Simulation summary

r2SCAN+D3(BJ) gives the (110) surface of gamma-copper(I) chloride (t_film = 7.5 Å) (remark: doubtful: it includes the strain energy of another functional's geometry) a surface energy σ of 0.2 J/m².

DFT (PBEsol) gives a sheet of Nb2Se3S (remark: doubtful) a density of electronic states g(E) within roughly 0.4 eV on either side of the Fermi level of 0.671 states/eV per atom.

DFT-LDA predicts that Se substituting for P (next to 3 Al and 1 Ga) in GaAlP2 (P3m1) (1 in 18) (remark: doubtful: it includes the strain energy of another functional's geometry) has a substitution energy of 0.5 eV.

DFT-LDA gives the (11-20) surface of intermetallic MoIr (P-6m2) (t_film = 8.2 Å) a work function of 4.8 eV.

PET-OMat-S (machine-learned potential) predicts that the (110) surface of PtSn4-type IrSn4 (t_film = 5.6 Å) has a surface energy σ of 0.5 J/m².

DFT (PBE) predicts that Na2O6SbTa (P21/c) has a formation energy of -2.1 eV atom⁻¹.

PBE+D3(BJ) predicts that a 2D slab of vanadium platinum selenide (VPt2Se6) (C2/m) (2-layer) has a mean nearest-neighbour (NN) spacing of 2.478 Å, a thickness between the outermost atoms of 8.720 Å and a mean layer spacing of 5.389 Å.

HSE06@PBE gives a 2D slab of Sb2Se3 (antimony selenide) (Pnma) (2-layer) an ionisation energy of 5.2 eV. Measurements on Sb2Se3 (orthorhombic, Pbnm setting, Pnma) find an ionisation energy of 5.13 eV ((100) face, XPS valence band edge and secondary electron cut-off).

rev-vdW-DF2 gives neutral interstitial tungsten (W(i)) in tantalum tungsten molybdenum selenide (TaW2MoSe8) (Pmm2) (supercell size: 24 atoms, reference: pure elements) (remark: doubtful: the cells may differ in a second way, such as a distortion that only some of them made, so their differences needn't come from the stated change) an energy of formation of 2.8 eV.

SevenNet-l3i5 (machine-learned potential) gives a neutral nickel-on-iron antisite defect (Ni(Fe)) (next to 4 Ni and 8 Pt) in intermetallic Fe2Pt3Ni3 (P-4m2) ((001) biaxial strain ε = -2%, 32-atom cell, relative to the pure elements) an energy of formation of 0.6 eV.

DFT (PBE) gives AsCa4Cd4Cl4P3 (P-6m2) (remark: doubtful: the gap is so narrow that the bands may be inverted) a m_e* of 0.03 m_e.

DFT (PBEsol) predicts that a (10-10)-oriented film of Pd (palladium) (thickness ≈ 9 Å, Co substituted for the outermost Pd) has a work function of 5.0 eV.

DFT (PBEsol) predicts that the neutral oxygen vacancy (V(O)) (site 2 of 3) in B-tantalum pentoxide (28-atom simulation cell, Ta-rich chemical potentials) has an energy of formation of 2.3 eV.

DFT-LDA predicts that the neutral sulfur vacancy (V(S)) (site 1 of 4) in a sheet of Mo3S4Te2 (supercell size: 27 atoms, reference: pure elements) (remark: doubtful: it includes the strain energy of another functional's geometry) has an energy of formation of 3.1 eV.

PET-OMat-S+D3(BJ) (machine-learned potential) gives the neutral zinc vacancy (V(Zn)) in wurtzite zinc oxide (P63mc) (36-atom simulation cell, Zn-rich chemical potentials) an energy of formation of 5.5 eV.

DFT (PBEsol) gives antimony at the silicon position (Sb(Si)) in α-cristobalite silica (P41212) (substituted fraction x = 1/8) a unit cell dimension a of 5.062 Å, a cell length c of 7.370 Å, a mean distance between the dopant and its 4 nearest neighbours of 1.976 Å and a relative variation of the volume per atom of 5.176 %.